According to the study of a defect (r²SCAN+rVV10, against HSE06's band edges), arsenic-site carbon in Hg₂As₃Br (C2/c) has a mid-gap defect formation energy in the most favourable chemical-potential limit of 2.80 eV.

According to DFT-r2SCAN, Zr₂TaN₃ (I4/mmm) has a ΔH_f of -1.61 eV per atom.

At the r²SCAN+rVV10 level, ordered Cd₀.₇₅Zn₀.₂₅Te (I4̄2m) shows a density of 5.73 g/cm3, a ΔE vs. competing phases of 3 meV atom⁻¹ and a cohesive energy of 2.46 eV per atom.

According to DFT-r2SCAN, Zr₁₀AlSb₆O (P3̄1m) has a ΔH_f of -0.91 eV per atom.

According to DFT-r2SCAN, SrCu2Si2 (I4/mmm) has a magnetic moment per atom of 0.00 μB per atom.

According to G₀W₀@r²SCAN, double perovskite Ba₂ZnWO₆ has a calculated E_g,dir − E_g (G0W0, no excitonic effects) of 0.06 eV.

According to DFT-r2SCAN, the (311) surface of TaRuB (Pmma) has a surface energy per unit area of 2.84 J m-2.

At the DFT-r2SCAN level, GaRuO₄ (P2₁/c) shows a shear modulus of elasticity of 97 GPa and a tensile modulus of 256 GPa.

According to DFT-r2SCAN, Rb₂AgNbS₄ (Fddd) has a volume of 30.1 Å³ per atom. As measured, it has a volume of 29.60 Å³/atom (diffraction).

At the DFT-r2SCAN level, the (010) surface of HfBi (Cmcm) shows a surface energy per unit area of 0.62 J m-2.

According to DFT-r2SCAN, Y3Cu2Ga (Cmcm) has an incompressibility of 69 GPa.

According to r²SCAN+rVV10, Pb₂UO₅ (P2₁/c) has a ΔH_f of -2.33 eV per atom.

At the DFT-r2SCAN level, ZrMnNi (Amm2) shows a shear modulus of elasticity of 75 GPa and a tensile modulus of 188 GPa.

At the DFT-r2SCAN level, MgTi₂Al₃ (Cmmm) shows a magnetic moment per atom of 0.00 μB per atom.

According to r²SCAN+rVV10, LiHg₂GaS₄ (I4̄2m) has a density of 5.58 g/cm3, a ΔE vs. competing phases of 26 meV atom⁻¹ and a cohesive energy of 3.00 eV per atom.

At the HSE06 with spin-orbit coupling where it matters, at 300 K level, spinel ZnSc₂O₄ shows a HSE06 electron DOS mass of 0.45 mₑ.

At the r²SCAN+rVV10 level, Tl3YS3 (P21/m) shows a density of 6.67 g/cm3, a ΔE vs. competing phases of -6 meV atom⁻¹ and a cohesive energy of 4.13 eV per atom.

At the DFT-r2SCAN level, AgCuGa₂Se₄ (I4̄) shows a ΔH_f of -0.55 eV per atom.

According to r²SCAN+rVV10, ThGeO₄ (I4₁/a) has a density of 8.05 g/cm3, a ΔE vs. competing phases of 1 meV atom⁻¹ and a cohesive energy of 6.71 eV per atom. When it is measured, the density is 7.98 g/cm³ (scheelite (α), directly measured density).

According to DFT-r2SCAN, Sm₂Ir₂Ge (Immm) has a density of 12.10 g/cm3, a ΔE vs. competing phases of 54 meV atom⁻¹ and a DOS at the Fermi level of 0.72 per eV per atom.

At the r²SCAN+U (on a learned potential's structures, which DFT didn't relax again where its forces were small, with any size correction from that potential's own relaxations) level, spinel Mg₂GeO₄ (ion: Cu, by: interstitial, directions: 1) shows an E_m (Cu_i, lowest-barrier path) of 0.201 eV.

At the DFT-r2SCAN level, M'-YTaO₄ shows a high-frequency dielectric constant ε_∞ (r2SCAN) of 4.30.

At the r²SCAN+U with 3 eV on V level, the (010) surface of ScV2O6 (Cm) (on: anion, u: V 3) shows an energy of adsorption E_ad of H bound to an anion of -1.34 eV.

At the PBE0 level, LiIn₇Si₄F₂₄ (P4̄3m) shows a calculated band gap of 5.22 eV.